Computed values

compound, symmetry, theory, bulk modulus K [GPa], experimental value
Fe6PdRu, P4mm, r²SCAN, 184, -
AsB7P6, C2, r²SCAN, 165, -
NbO(AsO4), P21/c, r²SCAN, 46, -
CuHfInIr2Sn2Ta2, Imm2, r²SCAN, 161, -
vanadium digermanide, I4/mmm, r²SCAN, 145, -
Al3BaLa4Si7, P-6m2, GGA-PBEsol, 75, -
AlNTa3, Cmcm, r²SCAN, 233, -
Co8Li3Si8Ti3V5, Pmm2, r²SCAN, 188, -
HfV26, Im-3m, r²SCAN, 146, -
As9Bi7O24, P1, r²SCAN, 29, -
ThTe3, P21/m, r²SCAN+D4, 24, -
manganese(II) orthogermanate, Pnma, r²SCAN+U, 121, "bulk modulus 123 GPa (olivine, powder, 300 K, high-pressure synchrotron x-ray diffraction)"
CsK2Sc9Te12, C2/m, r²SCAN+rVV10, 45, -
Cr2IrNb3O12, I4_1md, r²SCAN+U, 233, -
Hf2Sc3Sn3, P6_3/mcm, r²SCAN, 95, -
N2SiSrTi3, P4/nmm, r²SCAN, 75, -